Simulation summary

Task: estimate the DFT-HSE06 result for the (010) surface of MgZnS2 [Pmc21] (6.8 Å film).
Answer: avg. NN distance r_NN 2.340 Å, slab thickness between the outermost nuclei 4.877 Å and minimum interatomic distance 2.319 Å

Q: What does TPSS give for a neutral Y vacancy in D03 Mg3Y [Fm-3m] (32-atom cell, Y-rich) (remark: doubtful: it includes the strain energy of another functional's geometry)?
A: The E_f is 0.7 eV.

Q: What does DFT-HSE06 give for the (110) face of GaVO4 [Cmcm, #63] (13.8-Å-thick slab)?
A: The EA is 3.3 eV.

Task: estimate the DFT-r2SCAN result for Ru substituting for Rh (4-fold site) in La2Rh3PtP4 [C222] (1 in 9) (remark: doubtful: it includes the strain energy of another functional's geometry).
Answer: ΔE_sub 0.3 eV

Q: What does PBEsol+D3(BJ) give for MgAuAg3 [Cmcm, #63]?
A: The DOS near E_F (about ±0.2 eV) is 0.300 states/eV per atom.

Task: estimate the PET-OMat-S (machine-learned potential) result for Ti5C4N [Immm, #71].
Answer: volume per atom 10 Å3/atom

Q: What does DFT-HSE06 give for substitutional Nb on the Zr site (NbZr) (8-fold site) in D88 Zr5Si3 (substituted fraction x = 1/20)?
A: The DOS near E_F (about ±0.4 eV) is 0.378 states/eV per atom.

Task: estimate the BLYP+D3 result for Se substituting for I (site 4 of 5) in Cs2Hg3I8 [P1] (1 in 16).
Answer: net spin magnetisation per cell 1 μ_B and highest spin magnetic moment among all atomic sites 0.509 μ_B

Q: What does r²SCAN-L give for substitutional Cu on the Ge site (CuGe) in Ti5Ge3 [P63/mcm, #193] (substituted fraction x = 1/12)?
A: The DOS near E_F (about ±0.4 eV) is 0.769 states/eV per atom.

Task: estimate the DFT-HSE06 result for Sr2YSbO6 [P21/c].
Answer: computed bandgap energy 5.9 eV

Task: estimate the DFT-r2SCAN result for substitutional Sb on the Pb site (SbPb) in Y2Au2Pb [P42/mnm, #136] (substituted fraction x = 1/8).
Answer: a 7.965 Å, unit-cell edge length c 7.528 Å, mean dopant–neighbour distance over the 14 closest atoms 3.450 Å and ΔV_atom/V_atom -0.092 %

Task: estimate the DFT-r2SCAN result for neutral H in an interstitial position (H(i)) in CaY2Ag6 [P6/mmm, #191] (supercell size: 27 atoms).
Answer: DOS near E_F (about ±0.4 eV) 0.529 states/eV per atom

Task: estimate the PET-OMat-S (machine-learned potential) result for MnFe5PdNi3 [P4mm, #99].
Answer: Hill shear modulus 87.06 GPa, Young's modulus (Voigt–Reuss–Hill average) 202.2 GPa, elastic stiffness constant C11 246.6 GPa, elastic stiffness constant C12 -30.21 GPa, elastic stiffness constant C13 67.26 GPa and elastic stiffness constant C33 202.8 GPa

Q: What does DFT (LDA) give for the (110) face of In2PSb [Amm2, #38] (9.1-Å-thick slab) (remark: doubtful: it includes the strain energy of another functional's geometry)?
A: The E_surf is 0.5 J m-2.

Q: What does DFT-HSE06 give for the (101) surface of CoNi5 [P4/mmm] (7.1 Å film) (remark: doubtful: the cells may be in different spin or electronic states, so their differences needn't come from the stated change)?
A: The vacuum work function is 4.2 eV.

Q: What does DFT-PBEsol give for WRh3 [I4/mmm]?
A: The volume per atom is 14 Å3/atom.
When WRh3 (P63/mmc) is measured, the volume is 14.00 Å³/atom (diffraction).

Task: estimate the DFT-r2SCAN result for Cr2C [I4/mcm, #140].
Answer: a 4.851 Å, unit-cell edge length c 4.525 Å, mass per unit volume 7.236 g cm⁻³, avg. NN distance r_NN 2.120 Å and C–neighbour distance averaged over the 10 closest atoms 2.149 Å

Q: What does DFT-r2SCAN give for the neutral H vacancy (VH) in NaAlH4 [I41/a, #88] (60-site supercell, all Δμ = 0 relative to the elemental phases)?
A: The E_f is 1.4 eV.

Task: estimate the DFT-PBEsol result for the neutral Mg vacancy (VMg) in Mg3Y3IrPt2 [P31m, #157] (supercell size: 27 atoms).
Answer: DOS near E_F (about ±0.4 eV) 0.624 states/eV per atom

Q: What does DFT-PBEsol give for Zr3MnAl3Si2 [P-62m, #189]?
A: The ΔE_f is -0.6 eV atom⁻¹.

Task: estimate the MACE-MPA-0 (machine-learned potential) result for Na3AgAl2B2S8 [C2, #5].
Answer: Hill shear modulus 20.69 GPa, Young's modulus (Voigt–Reuss–Hill average) 54.79 GPa, ω_max(Γ) of the simulation cell 586.5 cm⁻¹, Poisson's ratio from the Hill-averaged bulk and shear moduli 0.324, isotropic aggregate V_P 5.425 km/s and transverse sound velocity v_t of the polycrystalline aggregate 2.768 km/s

Task: estimate the PET-MAD-S 1.6+D3(BJ) (machine-learned potential) result for Al4InAs2Sb3 [Cm, #8].
Answer: isotropic aggregate V_P 4.598 km/s, transverse sound velocity v_t of the polycrystalline aggregate 2.545 km/s and Debye temperature from elastic constants 280.0 K

Task: estimate the rev-vdW-DF2 result for a (001) thin film of HfSnO4 (film thickness ~10 Å, plane indexed on the ordered lattice, Se replacing the outermost O atoms).
Answer: ionization potential (IP) 6.5 eV

Q: What does r²SCAN+rVV10 give for the neutral Fe vacancy (VFe) (12-fold site) in Fe7GaN2 [Fm-3m, #225] (supercell size: 40 atoms)?
A: The DOS near E_F (about ±0.4 eV) is 0.666 states/eV per atom, the DOS spin polarization near E_F is -66.71 % and the highest spin magnetic moment among all atomic sites is 3.132 μ_B.

Task: estimate the DFT-r2SCAN result for TaRh4 [I4/mmm, #139].
Answer: volume per atom 14 Å3/atom

Q: What does DFT (LDA) give for Pd substituting for Ge (4-fold site) in Al6Ge5 [R-3c] (1 in 20)?
A: The computed HOMO-LUMO energy gap ΔE_HL is 0.000 eV.

Q: What does vdW-DF-cx give for a neutral Mg-on-Pd antisite (next to 8 Pd and 4 Sc) in MgScPd6 [P4/mmm] (32-atom cell)?
A: The DOS near E_F (about ±0.4 eV) is 0.700 states/eV per atom.

Q: What does r²SCAN+SOC give for a bismuth atom occupying an aluminum lattice site in CsCl-type AlPd (1 in 16)?
A: The ΔE_sub is 3.1 eV.

Task: estimate the PET-OMAD-S (machine-learned potential) result for Sc2Au2Zn3 [C2/m].
Answer: compression modulus 104 GPa

Task: estimate the PET-OMat-S (machine-learned potential) result for TiRhCoSn [F-43m, #216] (remark: not the ground state; without LO-TO splitting).
Answer: highest Γ-point phonon frequency 199 cm⁻¹

Task: estimate the PBEsol+DMFT result for the (010) face of Na2TiNi2S4 [C2/m, #12] (3.5-Å-thick slab).
Answer: maximum dynamically screened moment of a d shell in the paramagnetic state 0.977 μ_B and largest instantaneous d-shell magnetic moment 1.499 μ_B

Task: estimate the DFT-PBEsol result for pyrite-type GeN2 [Pa-3].
Answer: computed largest spacing between adjacent energy levels near the Fermi level 2.352 eV and computed HOMO-LUMO energy gap ΔE_HL 2.352 eV